HISS gives monoclinic Ba₂MnP₂O₈ [C2/m, no. 12] ((001) in-plane biaxial strain of +0.8%) a magnetic moment of 0.38 μB/atom.
optPBE-vdW predicts that BaAl2O4 [P6322] has a volume of 15.3 Å³/atom. In the lab, BaAl2O4 (P6322) shows a volume of 14.88 Å³/atom (diffraction).
r²SCAN predicts that Ti₂InN MAX phase ((10-10) in-plane biaxial strain of +0.8%) has a lattice constant a of 3.068 Å, a lattice constant c of 14.15 Å, a density of 6.425 g/cm³, a mean distance to the nearest neighbour of 2.320 Å, a shortest distance from Ti to its first shell of neighbours of 2.096 Å and a longest distance from Ti to its first shell of neighbours of 2.108 Å. Measurements on unstrained Ti2InN (hexagonal, P63/mmc) find a = 3.07, c = 13.97 Å and a density of 6.54 g/cm³ (X-ray density).
r²SCAN predicts that monoclinic bismuth disulfide (BiS₂) [C2/m, no. 12] (under 2 GPa) has a volume of 23.5 Å³/atom.
HSE12+SOC predicts that monoclinic ordered CaAl₁.₅Ga₂.₅ [Pm, no. 6] (remark: doubtful: it includes the strain energy of another functional's geometry) has an energy relative to the C222 order of 22.77 meV/atom.
PBEsol gives In4Sn3 [R-3m] a volume of 27.6 Å³/atom.
HISS predicts that chalcopyrite zinc tin antimonide (uniaxial ε_[100] = +3%, ε⊥ = 0) has a calculated smallest direct gap of 0.665 eV, an energy relative to the unstrained cell of 6.738 meV/atom and a uniaxial stress, positive in tension of 2.279 GPa. Experiment gives unstrained ZnSnSb2 (I-42d) a band gap of 0.4 eV.
r²SCAN predicts that EuHCl [P4/nmm] has a volume of 18.6 Å³/atom.
r²SCAN predicts that tetragonal Ca₂VO₄ [I-42d, no. 122] (FM) has a formation energy of -3.05 eV/atom.
PBEsol gives orthorhombic Ru₃CoAgAl₄ [Fmm2, no. 42] a spin polarisation near the Fermi level of -30.19 % and a largest spin moment on one atom of 1.554 μB.
vdW-DF3-opt1 gives rhombohedral C₃H₁₂GaN [R3m, no. 160] a volume of 8.9 Å³/atom. When C3H12GaN (R3m) is measured, the volume is 9.78 Å³/atom (150 K, diffraction).
PBEsol gives orthorhombic Sc₅SbTe₄ [Immm, no. 71] (lattice fixed to that of Sc₅AsTe₄) a density of states within about 0.2 eV of the Fermi level of 0.596 states/eV per atom.
LDA gives monoclinic SnSTe [Pm, no. 6] (Pm chemical order, 43% hetero-pairs) (remark: doubtful: a label or description may not fit the structure that was computed) a density of states within about 0.4 eV of the Fermi level of 0.299 states/eV per atom.
r²SCAN gives tetragonal caesium uranate (Cs₂UO₄) [I4/mmm, no. 139] a volume of 20.7 Å³/atom.
PET-OMat-S (machine-learned potential) gives rhombohedral HgIn₄P₄Te [R3m, no. 160] (remark: without LO-TO splitting) a highest zone-center phonon of 310 cm-1.
GFN1-xTB (tight binding) predicts that tetragonal ordered AlP₀.₄As₀.₆ [I-4m2, no. 119] has a shear modulus (Hill average) of 31.56 GPa, a Young's modulus (Hill average) of 82.12 GPa, an elastic constant C11 of 118.7 GPa, an elastic constant C12 of 32.08 GPa, an elastic constant C13 of 55.33 GPa and an elastic constant C33 of 96.10 GPa.